DFT results

1. 4H-SiC, doped with 10^19.6 cm⁻³ Al, grown at 1700 °C with anion share 0.8: HSE06 defect energies in mass action log10 of the hole concentration in cm⁻³ 18.42, log₁₀ of the solute saturation concentration in cm⁻³ 19.61, chemical potential excess over saturation -0.00362 eV
2. CuPbI₃ (R3m): r2SCAN+rVV10 D_calc 6.06 g/cm³, cohesive energy 2.78 eV/atom
3. AgLiF₆ (P3̄1c): r2SCAN+rVV10 formation energy per atom -1.44 eV/atom
4. α-VNaO₃: r²SCAN calculated direct band gap 3.65 eV [lab value: band gap 3.1 eV (powder, 295 K, diffuse reflectance)]
5. Al₁₂Pd (Cmmm), compare: mixture: RPBE against the same mixture ΔE_RPBE vs. competing-phase mixture 32 meV atom⁻¹
6. +2%-strained Rh/Ru(0001) surface at 10 Pa and 135 °C: PBE min. ΔEex with the 2nd layer 0.42 eV, Ea(O + H) 1.27 eV, forward activation energy of the OH + H step 0.84 eV, base-10 logarithm of the cleaning time in seconds 1.89
7. Ba4Ca2Al9 (R-3m), interstitial H: r²SCAN binding energy Eb of one inserted H atom 0.64 eV, volume change on inserting one H atom -4.1 Å^3, H-induced change in net cell magnetic moment (one atom added) 0.00 μB
8. PtTe₂ (P3̄m1): r2SCAN+D4 D_calc 9.91 g/cm³, formation energy with respect to competing phases -81 meV atom⁻¹, DOS at the Fermi level 0.40 per eV per atom [lab value: density 10.16 g/cm³ (moncheite)]
9. YTlTe₂ (P3̄m1): r2SCAN+rVV10 net magnetic moment μ 0.00 μB per atom
10. KHF2 (Pa-3), (201) surface: r2SCAN+rVV10 (remark: perhaps lowered by a distortion) surface energy γ 0.24 J m-2
11. Ag₂S (Cmcm): HSE calculated band gap Eg 2.08 eV [lab value: Ag2S (P21/c): band gap 1.0 eV (diffuse reflectance spectroscopy)]
12. In₂ZnTe₂O₁₀ (P4̄2₁m): HSE06+D3 calculated band gap Eg 1.85 eV